Simulation summary

formula	symmetry	system	functional	result	measured
SrTi2Si2	P-3m1	-	DFT (PBE)	density 3.309 g/cm³; mean distance to the nearest neighbour 2.719 Å; lattice constant a 4.246 Å; lattice constant c 7.699 Å; mean distance from the Ti site to its 4 nearest neighbours 2.592 Å	-
ordered HgSe0.75Te0.25	P3m1, trigonal	-	DFT (r2SCAN)	density 7.802 g/cm³; mean distance to the nearest neighbour 2.698 Å; lattice constant a 4.441 Å; lattice constant c 14.54 Å; mean distance from the Hg site to its 4 nearest neighbours 2.723 Å	-
Ga2YScN4	R3m, rhombohedral	-	DFT (PBE)	density 5.978 g/cm³; mean distance to the nearest neighbour 2.230 Å; lattice constant a 3.207 Å; mean distance from the Y site to its 6 nearest neighbours 2.352 Å	-
B2 MgLa	Pm-3m	-	DFT (PBE)	density 4.348 g/cm³; mean distance to the nearest neighbour 3.434 Å; lattice constant a 3.965 Å; mean distance from the La site to its 8 nearest neighbours 3.434 Å	a = 3.97 Å (CsCl type)
Ti2LaNaSe6	Amm2, orthorhombic	-	DFT (PBE)	density 4.709 g/cm³; mean distance to the nearest neighbour 2.551 Å; lattice constant a 9.869 Å; lattice constant b 7.070 Å; lattice constant c 7.393 Å; mean distance from the Se site to its 2 nearest neighbours 2.560 Å	-
AlBAs2	P-3m1	-	PBE+D3(BJ)	density 4.458 g/cm³; mean distance to the nearest neighbour 2.173 Å; lattice constant a 3.410 Å; mean distance from the As site to its 3 nearest neighbours 2.260 Å	-
PbSi2N4	Pm	at 10 GPa	DFT (PBEsol)	density 6.636 g/cm³; mean distance to the nearest neighbour 1.802 Å; mean distance from the Pb site to its 4 nearest neighbours 2.105 Å	-
TaSe2	R-3m, rhombohedral	-	PBE+D3(BJ)	density 8.731 g/cm³; mean distance to the nearest neighbour 2.596 Å; lattice constant a 3.432 Å; lattice constant c 18.96 Å; mean distance from the Se site to its 3 nearest neighbours 2.596 Å	density 8.593 g/cm³ (CdCl2 type, powder, X-ray density), a = 3.428, c = 19.1 Å (3R, phase reported at Ta excess x 0.03-0.25)
NiAs-type NbS	-	-	DFT (PBE)	density 6.479 g/cm³; mean distance to the nearest neighbour 2.547 Å; lattice constant a 3.322 Å; lattice constant c 6.703 Å; mean distance from the S site to its 6 nearest neighbours 2.547 Å	a = 3.32, c = 6.46 Å (NiAs type)
BiNaO2	R-3m, rhombohedral	-	DFT (PBE)	density 7.026 g/cm³; mean distance to the nearest neighbour 2.469 Å; lattice constant a 3.543 Å; lattice constant c 17.22 Å; mean distance from the Na site to its 6 nearest neighbours 2.562 Å	-
Ti	I4/mmm, tetragonal	-	DFT (PBE)	density 4.635 g/cm³; mean distance to the nearest neighbour 2.827 Å; lattice constant a 3.411 Å; lattice constant c 2.948 Å; mean distance from the Ti site to its 14 nearest neighbours 3.011 Å	Ti (hexagonal, P63/mmc): density 4.54 g/cm³
ZrZn2SiO6	R3, rhombohedral	-	DFT (PBEsol)	density 5.717 g/cm³; mean distance to the nearest neighbour 1.864 Å; lattice constant a 5.065 Å; lattice constant c 13.57 Å; mean distance from the Zr site to its 6 nearest neighbours 2.094 Å	-
PbSn	P63/mmc	-	DFT (PBE)	density 8.150 g/cm³; mean distance to the nearest neighbour 3.215 Å; lattice constant a 4.608 Å; lattice constant c 7.222 Å; mean distance from the Pb site to its 8 nearest neighbours 3.314 Å	-
ordered In0.5Ga0.5TlSe2	P2/m, monoclinic	-	DFT (PBEsol)	density 7.526 g/cm³; mean distance to the nearest neighbour 2.798 Å; lattice constant a 6.810 Å; lattice constant b 3.923 Å; lattice constant c 7.510 Å; β of the conventional cell 90.28 °	-
ordered PbSe0.5Te0.5	R-3m, rhombohedral	-	DFT (PBE)	density 7.904 g/cm³; mean distance to the nearest neighbour 3.162 Å; lattice constant a 4.518 Å; lattice constant c 22.14 Å; mean distance from the Pb site to its 6 nearest neighbours 3.196 Å	-
Ge3SnTi2O9	P4/mmm, tetragonal	-	DFT (PBE)	density 5.217 g/cm³; mean distance to the nearest neighbour 2.098 Å; lattice constant a 3.948 Å; lattice constant c 11.77 Å; mean distance from the Ge site to its 12 nearest neighbours 2.787 Å	-
Cd3Mg4O7	R-3m, rhombohedral	-	DFT (r2SCAN)	density 5.944 g/cm³; mean distance to the nearest neighbour 2.202 Å; lattice constant a 3.108 Å; lattice constant c 54.74 Å; mean distance from the Cd site to its 6 nearest neighbours 2.315 Å	-
Ru2Cu	I4/mcm	-	DFT (PBEsol)	density 11.31 g/cm³; mean distance to the nearest neighbour 2.341 Å; lattice constant a 5.933 Å; lattice constant c 4.432 Å; mean distance from the Ru site to its 5 nearest neighbours 2.509 Å	-
orthorhombic GeS	Pnma, orthorhombic	-	rev-vdW-DF2	density 4.176 g/cm³; mean distance to the nearest neighbour 2.461 Å; lattice constant a 10.56 Å; lattice constant b 3.685 Å; lattice constant c 4.277 Å; mean distance from the S site to its 3 nearest neighbours 2.465 Å	density 4.24 g/cm³ (orthorhombic, single crystal, calculated from X-ray cell), a = 10.481, b = 3.646, c = 4.299 Å (diffraction, on the paper's own axes)
IrCoRuSi6	I4mm, tetragonal	-	DFT (PBEsol)	density 6.756 g/cm³; mean distance to the nearest neighbour 2.368 Å; lattice constant a 3.805 Å; lattice constant c 17.68 Å; mean distance from the Ir site to its 8 nearest neighbours 2.462 Å	-
Li2GeWSe6	R3, rhombohedral	-	DFT (PBEsol)	density 5.657 g/cm³; mean distance to the nearest neighbour 2.464 Å; lattice constant a 6.493 Å; lattice constant c 17.95 Å; mean distance from the Se site to its 4 nearest neighbours 2.630 Å	-
ZrWTiC2	R3m, rhombohedral	-	DFT (r2SCAN)	density 8.983 g/cm³; mean distance to the nearest neighbour 2.166 Å; lattice constant a 3.136 Å; lattice constant c 22.59 Å; mean distance from the Zr site to its 6 nearest neighbours 2.325 Å	-
Co2CuNb	P4/mmm, tetragonal	-	DFT (PBEsol)	density 9.557 g/cm³; mean distance to the nearest neighbour 2.522 Å; lattice constant a 3.776 Å; lattice constant c 3.342 Å; mean distance from the Nb site to its 12 nearest neighbours 2.571 Å	-
HgCe3	I4/mmm, tetragonal	-	DFT (PBEsol)	density 10.41 g/cm³; mean distance to the nearest neighbour 3.246 Å; lattice constant a 4.590 Å; lattice constant c 9.405 Å; mean distance from the Ce site to its 12 nearest neighbours 3.272 Å	-